We ran PET-OMAD-S+D3(BJ) (machine-learned potential) on GeSi₅N₈ [Pm, No. 6] (biaxially strained by -2% in the (001) plane) and found that its strain energy is 11.51 meV atom⁻¹ and its ⟨σ∥⟩ (tension positive) is -8.796 GPa.

When a 2D sheet of Ga₂TeSe is calculated with DFT-PBE (remark: doubtful), the electron affinity (EA) is 4.0 eV.

When SrSbBr [Fmmm, No. 69] is calculated with revPBE+D3(BJ), the calculated band gap is 0.0 eV.

When Ta₂CSi [Pmm2, No. 25] (at the lattice parameters of Hf₂CSi) is calculated with DFT (LDA), the density of states within about 0.2 eV of the Fermi energy is 0.634 states/eV per atom and the average Fermi velocity is 2.749 10⁵ m/s.

We ran rev-vdW-DF2 on LaZn3Si2 [P6/mmm] (started as P6/mmm) and found that its density of states within about 0.4 eV of the Fermi energy is 0.455 states/eV per atom.

When Pt2Mo-type VNi₂ ([010] axis strained uniaxially by -1%) is calculated with MEAM (force field) (remark: doubtful: it relaxed to a cell whose proportions differ from the given one's by over 8%), the strain energy is 1.766 meV atom⁻¹ and the uniaxial stress (+ tensile, − compressive) is -4.608 GPa.

We ran HSE06@PBE on MgZn₃Cd₂O₆ [Cm, No. 8] (biaxially strained by +2% in the (100) plane) and found that its calculated band gap is 2.0 eV.

We ran DFT-PBE on Li₂TaNbO₆ [Pmm2, No. 25] and found that its cell volume per atom is 13 Å³ per atom.

When W₂NbC₃ [P3̄m1, No. 164] is calculated with DFT-PBE, the DOS at EF is 0.423 states/eV per atom.

When Ga₃As₂Sb [Cm, No. 8] ([001] axis strained uniaxially by +0.8%) is calculated with DFT-PBE, the unit-cell edge length a is 21.75 angstrom, the b-axis lattice constant is 4.182 angstrom, the c lattice constant is 7.309 angstrom, the volumetric mass density is 5.104 g/cc, the mean nearest-neighbour distance is 2.530 angstrom and the shortest Ga–neighbor distance in the first coordination shell is 2.477 angstrom.

When Na₂F₃ [R3̄c, No. 167] is calculated with DFT-PBEsol, the volumetric mass density is 2.421 g/cc, the mean nearest-neighbour distance is 2.254 angstrom, the unit-cell edge length a is 5.957 angstrom, the c lattice constant is 13.79 angstrom and the mean Na-site bond distance (CN = 6) is 2.287 angstrom.

We ran DFT-PBE on MoCrO₄ [Cmm2, No. 35] ([100] axis strained uniaxially by +1%) and found that its longest O–neighbour distance in the first coordination sphere is 2.007 angstrom and its mean transverse strain ε_trans is -0.227 %.

When NbTa [P4/mmm, No. 123] is calculated with DFT (LDA), the cell volume per atom is 17 Å³ per atom.

When CdZnS₂ [P3m1, No. 156] ([112̄0] axis strained uniaxially by +2%) is calculated with PET-OMAD-S (machine-learned potential), the cell volume per atom is 22 Å³ per atom.

We ran DFT-PBE on In2SiGeO7 [Cm] (+0.8% uniaxial strain along [001]) and found that its electron band mass is 0.30 mₑ.

When wurtzite indium(III) antimonide is calculated with B3PW91 (remark: doubtful: the run may have ended in a false, metastable or unconverged electronic or spin state), the calculated band gap is 0.4 eV. Measurements on InSb (sphalerite, F-43m) find a band gap of 0.17 eV (300 K, direct).

We ran DFT-PBEsol on Zr₃HfO₈ [P4̄m2, No. 115] (biaxially strained by +2% in the (001) plane) and found that its cell volume per atom is 11 Å³ per atom.

We ran PET-OMat-S (machine-learned potential) on GeSb2Se4 [I-4m2] (remark: without LO-TO splitting) and found that its top zone-centre optical mode is 138 cm⁻¹.

When WCrP₂I₂ [P6̄m2, No. 187] (at the lattice parameters of WMoP₂I₂) is calculated with rev-vdW-DF2 (remark: doubtful), the density of states within about 0.2 eV of the Fermi energy is 0.703 states/eV per atom.

When WMo [Pmm2, No. 25] ([010] axis strained uniaxially by -1.2%) is calculated with DFT-PBEsol (remark: doubtful), the strain energy is 2.246 meV atom⁻¹.

We ran PBE+D3(BJ) on NbTiS₄ [P6̄m2, No. 187] (shear strain of +2.25% between the [112̄0] and [11̄00] directions) and found that its density of states within about 0.2 eV of the Fermi energy is 0.533 states/eV per atom, its strain energy is 1.734 meV atom⁻¹ and its shear stress is 1.313 GPa.

When TaZrN₂ [P3m1, No. 156] is calculated with DFT-PBE, the unit-cell edge length a is 3.322 angstrom, the c lattice constant is 5.968 angstrom, the volumetric mass density is 8.741 g/cc, the mean nearest-neighbour distance is 2.041 angstrom, the shortest Ta–neighbor distance in the first coordination shell is 1.981 angstrom and the longest Ta–neighbour distance in the first coordination sphere is 2.093 angstrom.

We ran DFT-PBE on Mn₃Ni₂Si [Fd3̄m, No. 227] and found that its unit-cell edge length a is 10.67 angstrom. As measured, it has a = 10.756 Å (polycrystal, powder X-ray diffraction).

When beta-quartz silicon dioxide ([0001] axis strained uniaxially by +1%) is calculated with DFT-r2SCAN, the strain energy is 0.435 meV atom⁻¹ and the uniaxial stress (+ tensile, − compressive) is 1.080 GPa.